LiTl3O2 (P-1, #2) | r²SCAN (remark: with most of the surface rearranged) | weighted surface energy of the Wulff shape 0.10 J m-2 | percentage area of the main crystallographic form in the equilibrium habit 23 % | flatness of the Wulff construction 1.23 | degree of elongation of the equilibrium particle shape 1.667 | Wulff shape sphericity Ψ 0.84 | 5 nm particle formation energy -0.892 eV/atom
CaAg2 (Imma) | r²SCAN | formation enthalpy -0.28 eV/atom [observed: formation enthalpy -72 kJ/mol (by solution calorimetry)]
(103) NdAu2Al2 surface (P4/nmm, #129) | r²SCAN | work function Φ 4.02 eV
FeCo2B (Pnma, #62) | r²SCAN | degree of elongation of the equilibrium particle shape 1.01 | flatness of the Wulff construction 1.04 | percentage area of the main crystallographic form in the equilibrium habit 20 % | weighted surface energy of the Wulff shape 2.66 J m-2 | 5 nm particle formation energy 0.017 eV/atom | Wulff shape sphericity Ψ 0.97
(301) Sc3PN surface (Pnma, #62) | r²SCAN | work function Φ 2.98 eV
(110) Al2SnTe surface (I-42d, #122) | r²SCAN | ionization potential 4.84 eV
Ag2CdIn2Sn (Fmm2, #42) | r²SCAN+rVV10 | net magnetic moment μ 0.00 μB per atom
(11-1) K2Hg2NiBr8 surface (C2/m, #12) | r²SCAN+rVV10 | semilocal ionization energy 5.77 eV | CBM depth below vacuum (semi-local functional) 4.55 eV
(111) Cr3RhN surface (Pm-3m, #221) | GGA-PBEsol | surface energy γ 2.84 J m-2
Na3TcN3 (P21/c, #14) | HSE | calculated minimum direct band gap 2.52 eV
NaBa4Ga2B8O18Br3 (P42nm, #102) | r²SCAN | net magnetic moment μ 0.00 μB per atom
FeCu3Si8P12 (P1, #1) | r²SCAN | G-modulus 64 GPa | E-modulus 159 GPa